Computed values

Within DFT-PBEsol, GeSi5C6 [P3m1] is found to have a volume of 11 Å³/atom.

westerveldite (FeAs) was studied in DFT-PBE, where its energy of formation equals -0.2 eV/atom. In the lab, it shows a formation enthalpy of -43.51 kJ/mol (westerveldite, 298.15 K).

Within r²SCAN+D3(BJ), Mo2S3Te [P3m1] (biaxial ε∥ = -1.5%, (0001) plane) is found to have a strain normal to the (0001) plane of 0.596 %.

InAlPSb [P3m1] (biaxially strained by +2% in the (10-10) plane, cell otherwise fixed) was studied in PET-OMat-S (machine-learned potential), where its energy relative to the unstrained cell equals 7.975 meV/atom and its mean in-plane stress, positive in tension equals 2.201 GPa.

the iron cobalt zinc silicide FeCoZnSi [F-43m] (at p = 6 GPa) was studied in BLYP, where its density of states at the Fermi level equals 1.317 states/eV per atom, its mean Fermi velocity equals 2.069 10⁵ m/s, its spin polarisation near the Fermi level equals -69.15 % and its largest spin moment on one atom equals 2.409 μB.

Within rev-vdW-DF2, B1 TaC (under uniaxial strain of +2% in the [111] direction) is found to have a volume of 11 Å³/atom. In the lab, unstrained TaC (Fm-3m) shows a volume of 11.04 Å³/atom (diffraction).

Within DFT (LDA), GeVCSn [R3m] is found to have a volume of 17 Å³/atom.

Within DFT-PBE, CoNi2Zr4P8 [P-4m2] is found to have a volume of 15 Å³/atom.

the aluminum tantalum niobium oxide Al2TaNbO8 [Cm] (biaxial ε∥ = -1%, (010) plane) was studied in DFT-PBE, where its volume equals 12 Å³/atom.

Within DFT-PBEsol, Ni2GeSi [Pmc21] (-3% uniaxial strain along [100]) is found to have a longest distance from Ge to its first shell of neighbours of 2.411 Å and a mean transverse strain of 1.308 %.

Within MACE-MPA-0 (machine-learned potential), Ti4O7Te [Pmm2] is found to have a lowest optical phonon at the zone centre (negative if imaginary) of 32.26 cm⁻¹.

ZnTe [P6422] (+2.25% biaxial strain in the (0001) plane, other dimensions held) was studied in bond-order (force field) (remark: doubtful: it relaxed to a cell whose proportions differ from the given one's by over 8%; without LO-TO splitting), where its top optical phonon equals 239 cm-1. When unstrained ZnTe (F-43m) is measured, the highest zone-centre phonon is 176.8 cm⁻¹ (inelastic neutron scattering at room temperature).

the tungsten molybdenum selenide WMoSe4 [P-6m2] was studied in optB88-vdW, where its elastic constant C33 equals 47.45 GPa, its elastic constant C44 equals 12.38 GPa and its Poisson's ratio (Hill average) equals 0.234.

beta-LiAl [Fd-3m] (biaxially strained by +2% in the (111) plane, cell otherwise fixed) was studied in DFT-PBEsol, where its mean distance to the nearest neighbour equals 2.734 Å, its shortest distance from Al to its first shell of neighbours equals 2.739 Å and its longest distance from Al to its first shell of neighbours equals 2.785 Å.

Within MACE-MPA-0 (machine-learned potential), SiGe [P3m1] is found to have an energy of formation of 0.0 eV/atom.

15R-SiC [R3m] (+1% uniaxial strain along [0001], other dimensions held) was studied in GFN1-xTB (tight binding), where its calculated band gap equals 2.3 eV. Experimentally, unstrained SiC (15R, R3m) has a band gap of 3.0 eV (indirect).